Calculated properties

compound; space group; theory; result; experimental value
Cu2ZnHfS4; I-42m; r2SCAN meta-GGA; "single-crystal elastic constant C11 102 GPa; single-crystal elastic constant C12 77.1 GPa; single-crystal elastic constant C13 67.9 GPa; single-crystal elastic constant C33 97.3 GPa; single-crystal elastic constant C44 25.4 GPa; single-crystal elastic constant C66 33.2 GPa"; -
K₂CsOI; P4/mmm, no. 123; r2SCAN+rVV10 shifted to the HSE06 gap; "no(589 nm) 1.82; c-axis refractive index at 589 nm 1.83"; -
HfTlCsF₆; P312, no. 149; r2SCAN shifted to the HSE06 gap; "lowest photon energy with direct absorption coefficient α_dir ≥ 1 μm⁻¹ 6.42 eV; calculated absorption edge offset above Eg 0.18 eV; lowest photon energy with direct absorption coefficient α_dir ≥ 10 μm⁻¹ 6.43 eV; direct-transition absorption coefficient α(589 nm) 0.00 per μm; ideal solar conversion efficiency of a 0.5 micron thick PV cell without phonon-assisted absorption 0.0 %"; -
SnSrSe₃; Pnma, no. 62; r2SCAN+rVV10 shifted to the HSE06 gap; "calculated absorption edge offset above Eg 0.54 eV; lowest photon energy with direct absorption coefficient α_dir ≥ 10 μm⁻¹ 1.44 eV; direct-transition absorption coefficient α(589 nm) 14 per μm; ideal solar conversion efficiency of a 0.5 micron thick PV cell without phonon-assisted absorption 14.5 %"; -
MnCo4Al5; P4/mmm; r2SCAN meta-GGA; formation enthalpy -0.5 eV atom⁻¹; -
Ga₆PtMg₂; C2/m, no. 12; r2SCAN meta-GGA; "single-crystal elastic constant C44 18.7 GPa; single-crystal elastic constant C55 16.3 GPa; single-crystal elastic constant C66 5.0 GPa; single-crystal elastic constant C15 7.6 GPa; single-crystal elastic constant C25 -7.4 GPa; single-crystal elastic constant C35 -1.0 GPa"; -
pyrochlore Os₂Cd₂O₇; -; r2SCAN meta-GGA; "maximum local spin magnetic moment μ_spin within a sphere 1.07 μB; altermagnetic stabilisation energy, min E_other − min EAM -24 meV per magnetic atom"; ordered moment = 0.59 μB (cubic pyrochlore, powder, for Os, neutron diffraction)
Ac5Ru2O12; C2/m; r2SCAN meta-GGA; net magnetization 0.0 μ_B/atom; -
Ag₅KF₈; P1, no. 1; r2SCAN meta-GGA; formation enthalpy -1.5 eV atom⁻¹; -
Np₃AgRb₂O₁₂; R-3m, no. 166; r2SCAN shifted to the HSE06 gap with spin–orbit coupling; "no(589 nm) 2.45; c-axis refractive index at 589 nm 2.30"; -
Al₂Ni₅Ge; I4/mmm, no. 139; r2SCAN meta-GGA; "Ge quadrupolar coupling constant CQ (absolute value) 9.70 MHz; max. NQR freq. (Ge) 1.62 MHz"; -
AuPd₈Te₂; C2/m, no. 12; r2SCAN meta-GGA; DOS at the Fermi level (SOC included) 0.48 per eV per atom; -